First-principles data

r2SCAN gives Gd3GaO6 (Cmc21, No. 36) a modulus of rigidity (G) of 62 GPa and an elastic modulus (E) of 163 GPa.
r2SCAN gives the (10-10) surface of Hf2SnB (P63/mmc) a workfunction of 4.11 eV.
RPBE predicts that ordered Zr0.75Ti0.25N(01-18) surface (R-3m, No. 166) has a DFT-RPBE adsorption energy E_ads of N of 0.52 eV.
RPA on RPBE's orbitals, for r2SCAN+rVV10's lowest face predicts that ScRh3B (Pm-3m, No. 221) has a surface energy γ (RPA) of 2.54 J m-2.
an optimally tuned hybrid (PBE-based, with a spin-orbit correction) predicts that In2HfF6 (P-3m1) has a calculated Eg^dir − Eg (optimally tuned hybrid) of 1.09 eV.
r2SCAN+U gives Rh2O3(II)-type Fe2O3 (Pbcn, No. 60) a bulk modulus B0 of 215 GPa. When Fe2O3 (R-3c) is measured, the bulk modulus is 231 GPa (powder, X-ray diffraction under hydrostatic compression below 30 kbar).
r2SCAN+rVV10 gives Sc4ZrO (C2/m, No. 12) a theoretical density of 4.04 g/cm3, an energy above the convex hull of competing phases of 74 meV/atom, an energy of cohesion of 5.31 eV atom⁻¹ and a DOS at the Fermi level of 1.05 per eV per atom.
r2SCAN gives the (10-11) surface of CaCu3MnRu3O12 (R-3) (remark: on the first side of (10−11), O next to Cu and Mn, H to O) an energy of dissociatively adsorbed H2O with adjacent fragments, using the r²SCAN functional of -1.70 eV.
r2SCAN predicts that Ba2MgC6O6N6 (R-3, No. 148) has a ΔHf of -1.32 eV atom⁻¹.
r2SCAN+rVV10 gives CaAg2Bi2 (Cmcm, No. 63) a theoretical density of 8.98 g/cm3, an energy above the convex hull of competing phases of 51 meV/atom, an energy of cohesion of 3.07 eV atom⁻¹ and a DOS at the Fermi level of 0.45 per eV per atom.
r2SCAN+rVV10 gives CuAu-I ordered In0.5Ga0.5As (P-4m2, No. 115) a calculated band gap of 0.35 eV. Measurements on In0.5Ga0.5As (alloy) find a band gap of 0.8 eV (polycrystal, 100 K, direct, n = 5e16 to 2.5e18 cm-3, photoconductivity).
r2SCAN predicts that Pd15PtSn4 (P4/mmm, No. 123) has a modulus of rigidity (G) of 56 GPa and an elastic modulus (E) of 151 GPa.
HSE06 predicts that ordered Zr0.5Ti0.5N (P4/mmm, No. 123) has a calculated band gap of 0.00 eV.
r2SCAN gives Ce2Fe12Co5 (R-3m, No. 166) a calculated band gap of 0.00 eV.
r2SCAN gives Mn3Pd12Ga (P4mm) (remark: the magnetic order is undecided) a magnetic moment of 0.32 μ_B/atom.
HSE06 gives Sb2S3 (R-3m, No. 166) a calculated band gap of 0.83 eV. In experiments on Sb2S3 (Pnma), the band gap is 1.78 eV (298 K, direct).
r2SCAN predicts that Ru5Rh3 (Pmm2, No. 25) has an atomic volume of 13.6 Å³ per atom.
r2SCAN predicts that the (100) surface of KHC5O4S2 (P21/c) has a surface energy per unit area of 0.20 J m-2.
r2SCAN+rVV10 gives CaMg2Bi2 (P-3m1, No. 164) a calculated minimum direct band gap of 1.15 eV.
r2SCAN+rVV10 gives Hg7Cd24RhTe32 (P-43m, No. 215) a modulus of rigidity (G) of 14 GPa and an elastic modulus (E) of 37 GPa.
r2SCAN predicts that Co16Si15As (Fm-3m) has a ΔHf of -0.27 eV atom⁻¹.
r2SCAN predicts that AgMg2InS4 (Pmn21) has a theoretical density of 3.51 g/cm3, an energy above the convex hull of competing phases of 12 meV/atom and an energy of cohesion of 3.67 eV atom⁻¹.
r2SCAN+rVV10 predicts that the (010) surface of Rb3Bi2I6Br3 (P21/c) has a surface energy per unit area of 0.20 J m-2.
r2SCAN predicts that Pt2Ga2Al (P-3m1, No. 164) has a modulus of rigidity (G) of 60 GPa and an elastic modulus (E) of 160 GPa.
r2SCAN gives Sr3Ru2O7 (Ccce, No. 68) (remark: the magnetic order is undecided) a maximum magnetic moment on an individual atom of 1.12 μ_B, a net magnetization of 0.30 T, an abs((N_↑ − N_↓)/(N_↑ + N_↓)) at EF of 100 % and an energy gain of the FM state over the most stable alternative spin configuration of 1 meV per magnetic atom.
r2SCAN+rVV10 predicts that BaCuAgBiSb (P4/nmm, No. 129) has a theoretical density of 8.14 g/cm3, an energy of cohesion of 3.49 eV atom⁻¹ and a DOS at the Fermi level of 0.31 per eV per atom.
r2SCAN predicts that Ca2AgAu2 (Immm) has an atomic volume of 23.4 Å³ per atom.
r2SCAN gives LiSc3O4 (Pm-3m, No. 221) a ΔHf of -3.22 eV atom⁻¹.
r2SCAN gives LiBa7W8O32 (I-4, No. 82) a ΔHf of -2.73 eV atom⁻¹.
HSE06+D3 predicts that Ag2ZnSiSe3S (Cm, No. 8) has a calculated minimum direct band gap of 1.77 eV, a calculated band gap including spin-orbit coupling of 1.67 eV, a theoretical density of 5.36 g/cm3 and an energy above the convex hull of competing phases of 49 meV/atom.
r2SCAN+rVV10 gives AuGa5Te8 (P-42m, No. 111) an atomic volume of 30.5 Å³ per atom.
r2SCAN predicts that BaCuSeF (P4/nmm, No. 129) has a magnetic moment of 0.00 μ_B/atom.